[r²SCAN] As2 Cu3 K3 (No. 166), +3% biaxial strain in the (0001) plane: atomic volume = 25 Å³ per atom
[PET-OMAD-S (machine-learned potential)] Al1 B2 N2 Sb1 (No. 8): atomic volume = 15 Å³ per atom
[GGA-PBE] TaWCN (Pmm2), +1.5% uniaxial strain along [001]: atomic volume = 11 Å³ per atom
[PET-MAD-S 1.6 (machine-learned potential)] Cd3TeO6 (P21/c), +2% biaxial strain in the (001) plane: atomic volume = 13 Å³ per atom
[PBE+D3(BJ)] Sn (Pm-3m): atomic volume = 28 Å³ per atom; vs experiment: Sn (I41/amd): volume = 27.06 Å³/atom (298 K, diffraction)
[PET-OMat-S (machine-learned potential)] C1 Hf4 P4 (No. 139), -2.4% biaxial strain in the (001) plane: atomic volume = 23 Å³ per atom
[r²SCAN] Mo4IrPt2Ag (Pmm2), +0.75% biaxial strain in the (001) plane: atomic volume = 15 Å³ per atom
[r2SCAN+rVV10] Al3 As2 Sb1 (No. 156), +0.5% biaxial strain in the (10-10) plane: atomic volume = 25 Å³ per atom
[PET-OMat-S (machine-learned potential)] Co1 Fe1 Pd2 (No. 10): atomic volume = 14 Å³ per atom
[GGA-PBE] Ge1 Si1 W1 (No. 107), +1.5% biaxial strain in the (001) plane: atomic volume = 15 Å³ per atom
[PET-OMat-S (machine-learned potential)] Bi2 Fe1 O6 Sc1 (No. 146), +2% biaxial strain in the (11-20) plane: atomic volume = 14 Å³ per atom
[vdW-DF] Li5 Sn7 (No. 107): atomic volume = 25 Å³ per atom
[GGA-PBEsol] Ge (Ia-3), at 4 GPa: atomic volume = 20 Å³ per atom; vs experiment: Ge (Fd-3m) at ambient pressure: volume = 22.63 Å³/atom (298 K, diffraction)
[PBE+D3(BJ)] Mo1 S2 Se2 V1 (No. 187), -0.75% biaxial strain in the (0001) plane: atomic volume = 18 Å³ per atom
[r²SCAN] Ga3Al3As2Sb4 (Cm): atomic volume = 27 Å³ per atom
[PET-OMat-S+D3(BJ) (machine-learned potential)] In1 N3 Sc2 (No. 12), C2/m order with 50% unlike pairs: atomic volume = 12 Å³ per atom
[r²SCAN] Cu1 O2 Zn1 (No. 115): atomic volume = 12 Å³ per atom
[MACE-MPA-0 (machine-learned potential)] Ge3Sn (C2/m): atomic volume = 26 Å³ per atom
[MACE-MPA-0 (machine-learned potential)] Ta3Nb3Sn2 (Pmm2): atomic volume = 19 Å³ per atom
[DFT-LDA] Ge1 O6 Si2 (No. 21), -0.75% biaxial strain in the (001) plane: atomic volume = 14 Å³ per atom
[PBE+D4] arsenic trisulfide (No. 12): atomic volume = 20 Å³ per atom; vs experiment: As2S3 (P21/c): volume = 23.14 Å³/atom (diffraction)
[SevenNet-0 (machine-learned potential)] B3 Ba3 Cd1 F3 Mg2 O9 (No. 146): atomic volume = 15 Å³ per atom
[PET-OMAD-S (machine-learned potential)] beta-diniobium nitride (No. 162), -2.4% biaxial strain in the (0001) plane: atomic volume = 13 Å³ per atom
[PET-OMat-S (machine-learned potential)] ordered Sn₀.₃Ge₀.₄Si₀.₃ (No. 160): atomic volume = 26 Å³ per atom
[CHGNet 0.3.0+D3(BJ) (machine-learned potential)] B1 strontium selenide, at 2 GPa: atomic volume = 29 Å³ per atom; vs experiment: SrSe (Fm-3m) at ambient pressure: volume = 30.23 Å³/atom (diffraction)
[GGA-PBE] TmCo2Ga3 (Cmcm): atomic volume = 16 Å³ per atom
[GGA-PBE] Al4 Cu1 Ir1 Ru2 (No. 47), +2.25% biaxial strain in the (100) plane: atomic volume = 14 Å³ per atom
[GGA-PBEsol] Pb2SnNb3O9 (P4/mmm): atomic volume = 13 Å³ per atom
[GGA-PBE] Ga5AlN6 (P3m1): atomic volume = 12 Å³ per atom
[GGA-PBEsol] Ge3 Si7 V1 W4 (No. 8), -2.4% biaxial strain in the (100) plane: atomic volume = 13 Å³ per atom
[GGA-PBE] ZrO2 (Pca21): atomic volume = 12 Å³ per atom; vs experiment: volume = 11.28 Å³/atom (diffraction)
[CHGNet 0.3.0 (machine-learned potential)] FeIrNi2 (Pmm2), at 6 GPa: atomic volume = 11 Å³ per atom